DFT results

VLuBa₂O₆ (Fm3̄m, #225) by r2SCAN+rVV10 → volume 13.6 Å³ per atom
Pd₂LiSi (Fm3̄m, #225) by DFT (PBE) → volume 13.2 Å³ per atom
W₂Nb₂Ba₃O₁₃ (I4/mmm, #139), spin polarisation off by r2SCAN meta-GGA → volume 13.6 Å³ per atom
In2SnTe (I-42d) by HSE06+D3 → volume 34.6 Å³ per atom
Au₂Cs₂Si (Fd3̄m, #227) by DFT (PBE) → volume 35.5 Å³ per atom
RhOCl (Pmmn, #59) by optB86b-vdW → volume 16.3 Å³ per atom
ZnCo₃ (P6₃/mmc, #194) by DFT (PBE) → volume 11.5 Å³ per atom
NiCrO₅As (C2/c, #15) by r2SCAN+U → volume 11.5 Å³ per atom
Zr6Fe6Co16Al (Fm-3m) by r2SCAN meta-GGA → volume 13.4 Å³ per atom
spinel calcium ferrite by r2SCAN+U → volume 12.2 Å³ per atom
FeGdSi (P4/nmm, #129) by r2SCAN meta-GGA → volume 18.5 Å³ per atom
Co₉W₂U₄B₄ (P6/mmm, #191) by r2SCAN meta-GGA → volume 12.3 Å³ per atom
Cr₂MnK₂Te₅ (P3m1, #156) by r2SCAN+rVV10 → volume 29.5 Å³ per atom
Sn₄AgCs₃ (Cmcm, #63), spin polarisation off by r2SCAN meta-GGA → volume 44.5 Å³ per atom
O3-potassium chromium disulfide by r2SCAN+rVV10 → volume 20.1 Å³ per atom [measured: volume 19.99 Å³/atom (diffraction)]
Cs₂SnGeBi₂ (P3m1, #156) by DFT (PBE) → volume 42.6 Å³ per atom
Cs2KP (P63/mmc) by r2SCAN meta-GGA → volume 41.9 Å³ per atom
ordered Hg₀.₅Cd₀.₅P₄ (P1̄, #2) by r2SCAN meta-GGA → volume 21.1 Å³ per atom
EuMgPt (Pnma) by r2SCAN meta-GGA → volume 22.7 Å³ per atom
FeK₃O₃ (C2/m, #12) by DFT (PBE) → volume 18.4 Å³ per atom [measured: volume 18.04 Å³/atom (diffraction)]
TiLa₂Rb₂S₆ (P3̄1m, #162) by r2SCAN+rVV10 → volume 29.3 Å³ per atom
ZrPtSe₂S₂ (P3̄m1, #164) by r2SCAN+rVV10 → volume 22.4 Å³ per atom
Ti₄MgN₂ (R3m, #160) by r2SCAN meta-GGA → volume 13.7 Å³ per atom
PtThGe (I4₁md, #109), spin polarisation off by r2SCAN meta-GGA → volume 22.1 Å³ per atom
ThAu₂F₆ (Ibam, #72) by r2SCAN+rVV10 → volume 18.3 Å³ per atom
TlZnLiSb₂ (Fmm2, #42) by r2SCAN meta-GGA → volume 26.7 Å³ per atom
K₂NiPO₅H (P2₁/m, #11) by r2SCAN meta-GGA → volume 13.4 Å³ per atom
TaRhGe (Pnma) by DFT (PBEsol) → volume 15.0 Å³ per atom
ZrGd₃As₄ (Pm3̄m, #221) by r2SCAN meta-GGA → volume 23.9 Å³ per atom
Sr₂SbI (Fd3̄m, #227) by r2SCAN+rVV10 → volume 39.3 Å³ per atom
gallium triiodide (I4̄2m, #121) by r2SCAN+D4 → volume 44.3 Å³ per atom [measured: GaI3 (P21/c): volume 41.08 Å³/atom (diffraction)]
U₄GdN₅ (P2₁/m, #11) by r2SCAN meta-GGA → volume 14.9 Å³ per atom